Calculated properties

According to DFT-LDA, FeNiCo2Ge8 (Immm) (remark: doubtful: it includes the strain energy of another functional's geometry) has an E_mix (ref. FeCoGe4 and NiCoGe4, both Cmmm) of 3.369 meV atom⁻¹.

At the r2SCAN meta-GGA level, LiTlCl2 (Cmcm) (+3% biaxial strain in the (010) plane, other dimensions held) shows a calculated minimum direct band gap of 4.259 eV.

At the HSE06 hybrid DFT level, Nb7Cu (P4/mmm) (cell parameters taken from Nb7Au) shows a calculated electronic band gap of 0.00 eV.

According to PET-OMat-S (machine-learned potential), Ta2VCo2Ni (C2/m) (remark: without LO-TO splitting) has a maximum zone-center phonon frequency (no LO-TO splitting) of 354 cm⁻¹.

At the GFN1-xTB (tight binding) level, α-Sn (Fd-3m) (+1.2% biaxial strain in the (001) plane) shows a total energy per atom referenced to zero strain of 1.816 meV atom⁻¹ and an average in-plane stress (tensile positive) of 0.676 GPa.

According to DFT (PBEsol), Ti3MoIn2 (P4/mmm) (remark: doubtful) has a phonon-limited resistivity along the c axis at room temperature of 111.7 μΩ cm.

According to r²SCAN+rVV10, alpha-TeO2 (P41212) (+1.2% uniaxial strain along [100]) has a calculated minimum direct band gap of 3.522 eV. When unstrained TeO2 (alpha-TeO2 (paratellurite), P41212) is measured, the smallest direct gap is 3.79 eV (powder, diffuse reflectance spectroscopy).

According to r2SCAN meta-GGA, Na2LiRhH6 (Fm-3m) has an a of 7.203 Å, a density ρ of 2.877 g/cm³, a mean nearest-neighbour (NN) spacing of 1.863 Å and an average distance between Na and its 12 nearest neighbours of 2.551 Å.

At the DFT-LDA level, LiPtAl2 (Fm-3m) shows a volume per atom of 13.5 Å³/atom. In experiments on LiPtAl2 (Fm-3m), the volume is 13.44 Å³/atom (diffraction).

According to DFT (PBEsol), RhAsTe (Pmn21) has a volume per atom of 20.1 Å³/atom.

According to r2SCAN meta-GGA, LaAu2Si2 (Fmmm) has an a of 6.185 Å, a b-axis lattice constant of 6.192 Å, a unit-cell edge length c of 10.23 Å, a density ρ of 9.986 g/cm³, a mean nearest-neighbour (NN) spacing of 2.641 Å and an average distance between Au and its 4 nearest neighbours of 2.585 Å.

At the HSE06 hybrid DFT level, Sc2AlN3 (I4/mmm) (+1.5% uniaxial strain along [001]) shows an average strain perpendicular to the loading direction of -0.380 %.

According to MACE-MPA-0 (machine-learned potential), NaICl2 (C2/c) (+1% (001) biaxial strain) (remark: without LO-TO splitting) has a maximum zone-center phonon frequency (no LO-TO splitting) of 274 cm⁻¹.

According to SevenNet-0 (machine-learned potential), Zr3PtPd2Al3 (P-62m) has a softest optical mode frequency at q = 0 (negative if unstable) of 58.17 cm⁻¹.

At the r²SCAN+SOC level, wolframite-type indium orthovanadate (P2/c) shows a volume per atom of 11.0 Å³/atom. In the lab, InVO4 (Cmcm) shows a volume of 13.53 Å³/atom (diffraction).

According to r2SCAN meta-GGA, NiSiP (F-43m) (on the lattice of NiAlP) has a mean nearest-neighbour (NN) spacing of 2.352 Å and an average Si-site bond length (4 nearest neighbors) of 2.352 Å.

According to DFT (PBEsol), LaInS2 (Pmma) (remark: without LO-TO splitting) has a maximum zone-center phonon frequency (no LO-TO splitting) of 222 cm⁻¹.

At the r2SCAN meta-GGA level, Ag2In2GeO6 (C2/m) shows an E_form of -1.33 eV/atom.

According to r²SCAN+D3(BJ), ScSbSe3 (P21/m) (+2% uniaxial strain along [100], other dimensions held) has a total energy per atom referenced to zero strain of 2.647 meV atom⁻¹ and a uniaxial stress (tension positive) of 1.558 GPa.

According to PBEsol+U, SrCoO6I (P312) (remark: without LO-TO splitting) has a maximum zone-center phonon frequency (no LO-TO splitting) of 693 cm⁻¹.

At the r2SCAN meta-GGA level, magnesium germanium nitride (R-3m) shows an a of 2.960 Å, a unit-cell edge length c of 14.86 Å, a density ρ of 5.518 g/cm³, a mean nearest-neighbour (NN) spacing of 2.075 Å, a shortest Mg–neighbor distance in the first coordination shell of 2.190 Å and a first-shell Mg bond distance (max.) of 2.190 Å. When MgGeN2 (Pna21) is measured, the density is 4.41 g/cm³ (X-ray density, X-ray powder diffraction).

At the r2SCAN meta-GGA level, Zn7S6Se (R3m) shows a hole eff. mass (directional harmonic avg.) of 0.461 m_e.

At the MACE-MPA-0 (machine-learned potential) level, Zr2InN (R-3m) shows an E_form of -1.09 eV/atom.

At the r2SCAN meta-GGA level, SrHfV2O8 (C2/m) (uniaxially strained by -0.75% along [001]) shows an a of 8.756 Å, a b-axis lattice constant of 5.743 Å, a unit-cell edge length c of 7.289 Å, a density ρ of 4.494 g/cm³, a mean nearest-neighbour (NN) spacing of 1.799 Å and a shortest O–neighbor distance in the first coordination shell of 1.643 Å.